{"compound": "MnFeNiAl", "space_group": "F-43m", "method": "SCAN", "net spin moment [μB/atom]": 1.00}
{"compound": "Hf1 O8 Ti2 V1", "space_group": "P-4m2", "method": "HSE06", "net spin moment [μB/atom]": 0.08}
{"compound": "Eu1 O2 Sr1", "space_group": "P2/m", "system": "[001] axis strained uniaxially by +3.6%", "method": "r2SCAN", "net spin moment [μB/atom]": 1.75}
{"compound": "Ba1 Ni1 O6 Sr1 W1", "space_group": "F-43m", "method": "HSE06", "net spin moment [μB/atom]": 0.20}
{"compound": "Ni5 Sc1", "space_group": "P6/mmm", "system": "[0001] axis strained uniaxially by -2.4%", "method": "PBE", "net spin moment [μB/atom]": 0.25}
{"compound": "Co3O4", "space_group": "Fd-3m", "system": "-4.5% biaxial strain in the (001) plane", "method": "PBE", "net spin moment [μB/atom]": 0.00}
{"compound": "Au1 Ir1 Nd1 Si3", "space_group": "P-6m2", "method": "PBE", "net spin moment [μB/atom]": 0.57}
{"compound": "Co3 Fe4 Ni1", "space_group": "P4/mmm", "system": "[110] axis strained uniaxially by +1.5%", "method": "PW91", "net spin moment [μB/atom]": 2.12}
{"compound": "B4 Nb3 Ni10 Sc3", "space_group": "Amm2", "method": "PBE", "net spin moment [μB/atom]": 0.00}
{"compound": "Ni6 Pd1 Pt1", "space_group": "Pmm2", "system": "alternating spin-up and spin-down (100) planes", "method": "PBEsol", "net spin moment [μB/atom]": 0.01}
{"compound": "Mn3 Ni1 O16 V8", "space_group": "Cm", "method": "r2SCAN", "net spin moment [μB/atom]": 0.11}
{"compound": "K3 Mn1 O4 Rb3", "space_group": "P63mc", "method": "r2SCAN", "net spin moment [μB/atom]": 0.00}
{"compound": "Co3 Mg2 O5", "space_group": "Imm2", "method": "PBEsol", "net spin moment [μB/atom]": 0.89}
{"compound": "L10 NiFe", "space_group": "P4/mmm", "system": "[001] axis strained uniaxially by +1%", "method": "r2SCAN", "net spin moment [μB/atom]": 1.75, "observed": "unstrained NiFe (alloy, Fm-3m): saturation moment per atom 1.64 μB (magnetic induction)"}
{"compound": "Al1 I6 Ti1", "space_group": "R3", "method": "LDA", "net spin moment [μB/atom]": 0.12}
{"compound": "Co1 Mn1 Ni2", "space_group": "Pmmm", "system": "[001] axis strained uniaxially by -3%", "method": "PBE", "net spin moment [μB/atom]": 0.00}
{"compound": "Nb1 O4 V1", "space_group": "P21/c", "system": "magnetic ordering: ferromagnetic", "method": "PBE", "net spin moment [μB/atom]": 0.33}
{"compound": "F6 Fe1 K2 Mg1", "space_group": "C2/m", "method": "PBEsol", "net spin moment [μB/atom]": 0.40}
{"compound": "As2 Cd1 O10 V2", "space_group": "Fdd2", "method": "PBE+U", "net spin moment [μB/atom]": 0.13}
{"compound": "Al1 Bi2 Fe1 O6", "space_group": "R3", "method": "PBE0", "net spin moment [μB/atom]": 0.50}
{"compound": "Al1 C6 Ta8 Ti1", "space_group": "P-6m2", "system": "[11-20] axis strained uniaxially by -1%", "method": "PBE", "remark": "doubtful: the cells may differ in a second way, such as a distortion that only some of them made, so their differences needn't come from the stated change", "net spin moment [μB/atom]": 0.04}
{"compound": "Co4 Rh1", "space_group": "R-3m", "method": "PBE", "net spin moment [μB/atom]": 1.44}
{"compound": "Au3 Ir3 Mn2", "space_group": "P-4m2", "system": "using the Mn2Co3Au3 cell parameters", "method": "PBE", "net spin moment [μB/atom]": 0.93}
{"compound": "ordered CoGe0.125Si0.875", "space_group": "Pm", "method": "r2SCAN", "net spin moment [μB/atom]": 0.23}